Computed values

| compound | symmetry | case | functional | remark | E_vac − E_VBM [eV] | lab value |
|---|---|---|---|---|---|---|
| tetragonal MgTaNbO6(100) surface | P-421m, no. 113 | t_film = 9.5 Å | PBE | - | 7.7 | - |
| tetragonal zircon BiVO4 | I41/amd | (110) surface, 10.3 Å film | HSEsol | - | 8.6 | - |
| rutile GeO2 | P42/mnm | (100) surface, 8.9 Å film | LAK | - | 8.9 | - |
| vacancy-ordered double perovskite Rb2SnBr6 | Fm-3m | (111) surface, 19.1 Å film | HSE06 | - | 7.3 | - |
| monoclinic Bi2Sb2STeSe4 | Pm, no. 6 | 2D form, 1 layer thick | r2SCAN+rVV10 | doubtful | 5.9 | - |
| rock-salt scandium mononitride(001) surface | - | t_film = 11.3 Å | PBE | - | 3.5 | - |
| rhombohedral WSSe | R3m, no. 160 | 2D form, 2 monolayers | r2SCAN+rVV10 | doubtful | 5.8 | - |
| rhombohedral BiSbSeTe2 | R3m, no. 160 | 2D form, 3 monolayers | PBE+D3(BJ) | doubtful | 4.9 | - |
| rhombohedral BiSb (bismuth antimonide) | R3m, no. 160 | (11-20) surface plane, t_film = 11.1 Å | PBE | - | 4.3 | - |
| orthorhombic WMoS4 | Pmmn, no. 59 | 2D form, 1 layer thick | HSE06@PBE | - | 6.0 | - |
| orthorhombic Si2N2O (disilicon dinitride oxide) | Cmc21, no. 36 | (110) surface plane, t_film = 4.7 Å | HSE06@PBE | - | 7.7 | - |
| GeSiO4 | P21 | (001) surface, 21.4 Å film | PBE | - | 8.1 | - |
| AlTaO4 | P2/c | (001) surface, 4.9 Å film | PBEsol | - | 6.8 | - |
| rhombohedral CdHgAsI(11-20) surface | R3m, no. 160 | t_film = 9.2 Å | PBE | - | 5.3 | - |
| orthorhombic SnGeO4(100) surface | Cmmm, no. 65 | t_film = 12.9 Å | LDA | - | 8.3 | - |
| ferroelectric LN(11-20) surface | R3c, no. 161 | t_film = 7.7 Å | HSE06@PBE | - | 8.3 | - |
| In2O3 (indium sesquioxide) | - | (0001) surface slab, around 10 Å in thickness | PBEsol | - | 6.6 | - |
| tetragonal BTaO4(110) surface | I41/amd, no. 141 | t_film = 13.2 Å | r2SCAN | - | 8.4 | - |
| chalcopyrite CuInSe2 | I-42d | (110) surface, 4.1 Å film | PBEsol | - | 5.3 | CuInSe2 (I-42d): ionisation energy 5.65 eV (single crystal, (011) face, photoelectron spectroscopy) |
| LaYO3 | P3m1 | (11-20) surface, 3.8 Å film | PBE | - | 4.4 | - |
| wurtzite boron monophosphide(10-10) surface | P63mc, no. 186 | t_film = 11.0 Å | rSCAN | - | 5.2 | - |
| rhombohedral InGaZnO4 (indium gallium zinc oxide) | R3m, no. 160 | (11-20) surface plane, t_film = 5.0 Å | PBEsol | doubtful: the cells may differ in a second way, such as a distortion that only some of them made, so their differences needn't come from the stated change | 5.8 | - |
| NiBr2 | - | sheet | PBEsol | - | 5.7 | - |
| trigonal ZrSn3Se8 | P-3m1, no. 164 | 2D form, 1 layer thick | LAK | - | 6.4 | - |
| rutile MgF2 | P42/mnm | (110) surface, 13.1 Å film | PBEsol | - | 8.9 | - |
| monoclinic SnGe3(001) surface | C2/m, no. 12 | 7.2 Å layer with hydrogen surface passivation | PBE+D3(BJ) | - | 4.9 | - |
| wurtzite aluminium nitride(10-10) surface | P63mc, no. 186 | t_film = 10.8 Å | PBEsol+D3(BJ) | - | 5.7 | AlN (P63mc): ionisation energy 9.5 eV (air-exposed epitaxial film, unchanged after sputter and anneal, synchrotron ARUPS) |
| rhombohedral AlH3 (aluminium hydride) | R-3c, no. 167 | (11-20) surface plane, t_film = 4.4 Å | PBE | - | 6.4 | - |
| GaAlAsSb | R3m | (11-20) surface, 8.3 Å film | PBE0@PBE | - | 5.5 | - |
| Ga3As2Sb | I-4m2 | (100) surface, 10.3 Å film | PBE+D3(BJ) | - | 4.6 | - |
| thenardite (Na2SO4) | Fddd | (001) surface, 6.2 Å film | PBEsol | - | 7.0 | - |
| orthorhombic In3Ga2P3As2(100) surface | Imm2, no. 44 | t_film = 4.1 Å | RPBE | - | 5.0 | - |